Calculated properties

Measurements on FeNbO4 (phase not stated) find an optical gap of 2.05 eV (indirect, photoelectrolysis quantum efficiency). Measurements on FeNbO4 (alloy, Pbcn) find a band gap of 2.08 eV (photoelectrochemical spectral response). We ran GW (G₀W₀@r2SCAN) on the iron niobium oxide FeNbO₄ (C2/m, No. 12) and found that its calculated Eg^dir is 3.22 eV, its calculated band gap with SOC is 3.10 eV, its QP weight at the VBM is 0.71 and its QP weight at the CBM is 0.66.
We ran HSE06 on the sodium strontium bromide Na₆SrBr₈ (Fm-3m, No. 225) and found that its calculated Eg^dir is 5.50 eV, its calculated band gap with SOC is 5.31 eV and its calculated minimum direct band gap with spin-orbit coupling is 5.31 eV.
When C2H5N4O3PZn (P21/c) is calculated with HSE06, the calculated Eg^dir is 6.13 eV and the calculated band gap with SOC is 6.10 eV.
When the cesium vanadium bromide Cs₃VBr₇ (P4/mbm, No. 127) is calculated with HSE06, the calculated Eg^dir is 1.49 eV.
We ran HSE06 on BaAu2SnS4 (I222) and found that its calculated Eg^dir is 1.85 eV, its calculated band gap with SOC is 1.46 eV and its calculated minimum direct band gap with spin-orbit coupling is 1.81 eV.
When Yb2OS2 (P21/c) is calculated with HSE06, the calculated Eg^dir is 1.99 eV.
When the potassium thallium arsenide K₂TlAs (P2₁/m, No. 11) is calculated with HSE06, the calculated Eg^dir is 0.94 eV, the calculated band gap with SOC is 0.91 eV and the calculated minimum direct band gap with spin-orbit coupling is 0.94 eV.
We ran HSE06 on C9H9BrO (P21/c) and found that its calculated Eg^dir is 5.00 eV and its calculated band gap with SOC is 4.99 eV.
When Ni2GaSeS2 (P1) is calculated with r2SCAN, the calculated Eg^dir is 0.26 eV.
We ran GW (G₀W₀@HSE06) on the mercury phosphide HgP₂ (P-3m1, No. 164) and found that its calculated Eg^dir is 0.94 eV, its QP weight at the VBM is 0.78, its QP weight at the CBM is 0.79, its calculated band gap with SOC is 0.43 eV and its calculated minimum direct band gap with spin-orbit coupling is 0.91 eV.
When Sn₃Se₂I₂ (C2/m, No. 12) is calculated with HSE06, the calculated Eg^dir is 0.88 eV, the calculated band gap with SOC is 0.79 eV and the calculated minimum direct band gap with spin-orbit coupling is 0.79 eV.
When the lithium zinc rhodium fluoride LiZnRhF₆ (P4₂nm, No. 102) is calculated with HSE06, the calculated Eg^dir is 4.36 eV and the calculated band gap with SOC is 4.24 eV.
When Sr2Cu2S3 (C2/m) is calculated with HSE06, the calculated Eg^dir is 2.29 eV and the calculated band gap with SOC is 1.83 eV.
We ran HSE06 on C₁₁H₁₄N₃O₅P (P-1, No. 2) and found that its calculated Eg^dir is 5.19 eV and its calculated band gap with SOC is 5.14 eV.
When YAsO3 (P21/m) is calculated with HSE06, the calculated Eg^dir is 3.88 eV and the calculated band gap with SOC is 3.73 eV.
We ran HSE06 on YMnFeO5 (Pbam) and found that its calculated Eg^dir is 3.10 eV.
When the cesium rubidium chromium hydride CsRb₂CrH₆ (Fm-3m, No. 225) is calculated with r2SCAN, the calculated Eg^dir is 2.85 eV.
We ran HSE06 on the strontium cadmium zinc oxide SrCdZnO₃ (P2₁/m, No. 11) and found that its calculated Eg^dir is 2.65 eV and its calculated band gap with SOC is 2.65 eV.
We ran HSE06 on the strontium silver plutonium sulfide SrAgPuS₃ (Cmcm, No. 63) and found that its calculated Eg^dir is 2.03 eV.
When the barium indium arsenide Ba₃In₂As₄ (C2/c, No. 15) is calculated with r2SCAN+rVV10, the calculated Eg^dir is 1.15 eV.
We ran r2SCAN+rVV10 on the potassium cerium bromide KCeBr₅ (C2/c, No. 15) and found that its calculated Eg^dir is 1.20 eV.
When KS₂F₉ (P-1, No. 2) is calculated with HSE06, the calculated Eg^dir is 5.59 eV and the calculated band gap with SOC is 5.57 eV.
As measured, Ga2S3 (Cc) has a band gap of 3.2 eV. We ran HSE06 on monoclinic Ga2S3 (Cc) and found that its calculated Eg^dir is 2.95 eV and its calculated band gap with SOC is 2.95 eV.
When CoK₂P₄O₁₂ (Cc, No. 9) is calculated with HSE06, the calculated Eg^dir is 5.00 eV.